{"formula": "Au2Bi3", "sg": "P63/mmc", "xc": "MACE-MPA-0 (machine-learned potential)", "volume [Å³ per atom]": 28.1}
{"formula": "Cs2Li2SiO4", "sg": "P-1, no. 2", "xc": "GGA-PBEsol", "volume [Å³ per atom]": 15.7}
{"formula": "Sb3AsSe8", "sg": "Cm", "xc": "rev-vdW-DF2", "volume [Å³ per atom]": 26.4}
{"formula": "Fe2Co3Pd2", "sg": "C2/m, no. 12", "xc": "HISS", "remark": "doubtful: it relaxed to a cell whose proportions differ from the given one's by over 8%", "volume [Å³ per atom]": 13.8}
{"formula": "Nb3W2Mo", "sg": "P4/mmm, no. 123", "xc": "GGA-PBEsol", "volume [Å³ per atom]": 16.4}
{"formula": "MnGa2O4 (manganese gallate)", "sg": "C2/m, no. 12", "xc": "PET-OMat-S (machine-learned potential)", "remark": "not the ground state", "volume [Å³ per atom]": 11.3}
{"formula": "Sc2Zn2Si", "sg": "C2/m, no. 12", "xc": "r²SCAN", "volume [Å³ per atom]": 17.0}
{"formula": "CsNaPH", "sg": "P3m1, no. 156", "xc": "PET-MAD-S 1.6+D3(BJ) (machine-learned potential)", "volume [Å³ per atom]": 26.2}
{"formula": "Al3GaAs3Sb", "sg": "Cm", "xc": "GGA-PBEsol", "volume [Å³ per atom]": 24.3}
{"formula": "Ba2SrLu4O9", "sg": "R32, no. 155", "xc": "HSE", "volume [Å³ per atom]": 16.1}
{"formula": "Ba4Cu8TeSe7", "sg": "Pm", "xc": "MACE-MPA-0 (machine-learned potential)", "volume [Å³ per atom]": 23.0}
{"formula": "Mg2Cd2S3Se", "sg": "Pmmm, no. 47", "xc": "r²SCAN", "volume [Å³ per atom]": 19.9}
{"formula": "HgSe (mercury selenide)", "sg": "Cmc21, no. 36", "experiment": "HgSe (F-43m): volume = 27.98 Å³/atom (diffraction)", "xc": "r2SCAN+SOC", "volume [Å³ per atom]": 29.3}
{"formula": "Cs2IrClBr5", "sg": "I4mm, no. 107", "xc": "r²SCAN", "volume [Å³ per atom]": 33.9}
{"formula": "US2Cl2", "sg": "R-3m, no. 166", "xc": "rVV10", "volume [Å³ per atom]": 27.6}
{"formula": "alpha-polonium", "experiment": "volume = 37.43 Å³/atom (283 K, diffraction)", "xc": "PET-MAD-S 1.6 (machine-learned potential)", "volume [Å³ per atom]": 36.8}
{"formula": "EuCuGa2", "sg": "Cmcm", "xc": "r²SCAN", "volume [Å³ per atom]": 19.6}
{"formula": "Au4CuGa", "sg": "Cmmm, no. 65", "xc": "r2SCAN+D3(BJ)-ATM", "volume [Å³ per atom]": 16.0}
{"formula": "Ca2HgO3", "sg": "Immm", "xc": "r2SCAN+rVV10", "volume [Å³ per atom]": 13.8}
{"formula": "Sb2SSe2", "sg": "C2/m, no. 12", "xc": "r2SCAN+D3(BJ)-ATM+SOC", "volume [Å³ per atom]": 26.3}
{"formula": "Be2Cd2Sn3PbAs8", "sg": "C2, no. 5", "xc": "PET-OMAD-S (machine-learned potential)", "volume [Å³ per atom]": 25.1}
{"formula": "Cs2AcBiTe4", "sg": "P2/m, no. 10", "xc": "GGA-PBEsol", "volume [Å³ per atom]": 42.3}
{"formula": "Ti2NbSn", "sg": "Cmcm, no. 63", "xc": "MACE-MPA-0 (machine-learned potential)", "volume [Å³ per atom]": 18.0}
{"formula": "SrMgAg", "sg": "P4/nmm, no. 129", "xc": "r²SCAN", "volume [Å³ per atom]": 28.5}